DFT results

1. zinc-blende CdSe [No. 216], +0.8% isotropic strain within the (001) plane: Stillinger-Weber (force field) volume 27.9 Å³ per atom; vs experiment: unstrained CdSe (P63mc): volume 28.05 Å³/atom (diffraction)
2. pyrite-type OsS2: GGA-PBEsol volume 14.7 Å³ per atom; vs experiment: volume 14.79 Å³/atom (diffraction)
3. rhombohedral LaGaO3: MACE-MPA-0 (machine-learned potential) volume 12.1 Å³ per atom; vs experiment: volume 11.91 Å³/atom (diffraction)
4. beta-Sn, +2% isotropic strain within the (001) plane: PET-MAD-S 1.6 (machine-learned potential) volume 28.3 Å³ per atom; vs experiment: unstrained Sn (I41/amd): volume 27.06 Å³/atom (298 K, diffraction)
5. L12 ScAl3 [Pm-3m], +0.8% biaxial strain in the (111) plane: r²SCAN volume 17.3 Å³ per atom
6. Pd3Rh [No. 221]: GGA-PBE volume 15.0 Å³ per atom
7. γ-MoC [No. 187], uniaxial strain ∥ [11-20]: +1.5%: r²SCAN volume 10.4 Å³ per atom
8. In2GaPSb2 [No. 119]: r²SCAN volume 29.8 Å³ per atom
9. Heusler TiCu2In [Fm-3m]: PET-OMAD-S (machine-learned potential) volume 14.6 Å³ per atom; vs experiment: volume 15.05 Å³/atom (diffraction)
10. RbLaO2 [R-3m]: GGA-PBEsol volume 19.3 Å³ per atom; vs experiment: volume 19.82 Å³/atom (diffraction)
11. ZB GaAs, +1.5% isotropic strain within the (001) plane: GGA-PBEsol volume 23.1 Å³ per atom; vs experiment: unstrained GaAs (F-43m): volume 22.59 Å³/atom (diffraction)
12. antiperovskite La3AlN [No. 221]: RPBE volume 27.3 Å³ per atom
13. InBSbP [No. 156]: GGA-PBEsol volume 19.5 Å³ per atom
14. TiMo [No. 221]: GGA-PBE volume 16.0 Å³ per atom
15. Al2AsP [P-4m2], 2 + 2 superlattice: GGA-PBEsol volume 21.7 Å³ per atom
16. Sc2GaN3 [No. 71]: GGA-PBEsol volume 10.7 Å³ per atom
17. Nb3MoN4 [No. 187]: PET-OMat-S (machine-learned potential) volume 10.7 Å³ per atom
18. 2H-LiNbS2 [No. 194]: PET-OMat-S (machine-learned potential) volume 16.0 Å³ per atom; vs experiment: volume 15.49 Å³/atom (diffraction)
19. rhombohedral NaN3, pressurized to 7.5 GPa: DFT-LDA volume 11.2 Å³ per atom
20. Mo2RuCu [P4mm]: r²SCAN+D3(BJ) volume 14.0 Å³ per atom
21. TiTaW2 [No. 99]: AM05 volume 16.0 Å³ per atom
22. GaInN2 [No. 160]: GGA-PBEsol volume 13.4 Å³ per atom
23. TaMoN [No. 156]: r²SCAN volume 12.8 Å³ per atom; vs experiment: TaMoN (P4/nmm): volume 12.34 Å³/atom (diffraction)
24. CoPtCuAl3 [No. 99]: PET-OMat-S (machine-learned potential) volume 13.2 Å³ per atom